At the DFT-PBEsol level, tetragonal SrTiO3 in I4/mcm shows a cell length a of 5.489 Å, a c-axis lattice parameter of 7.814 Å, a ρ of 5.176 g/cc, an average nearest-neighbor distance ⟨d_NN⟩ of 2.085 Å and a shortest nearest-neighbor distance of 1.951 Å. Measurements on it find a = 5.511, c = 7.796 Å (diffraction). Measurements on SrTiO3 (perovskite, cubic, Pm-3m) find a density of 5.116 g/cm³ (298 K, X-ray).
According to DFT-PBEsol, Pb_Al in AlPO4 (aluminum orthophosphate) in I-4 (under -1% of biaxial strain in the (001) plane, 1 in 8) has a cell length a of 4.986 Å, a c-axis lattice parameter of 7.542 Å, an average distance from the dopant site to its 4 nearest neighbors of 2.213 Å and a per-atom volume change ΔV/V_0 of 1.354 %.
At the DFT-PBE level, the (100) surface of MgCd3HgTe5 in Imm2 (7.0 Å film) shows an E_vac − E_CBM of 3.94 eV.
According to DFT-PBE, Al6CuPt2 in P-3m1 has an atomic volume of 17.2 Å³ per atom.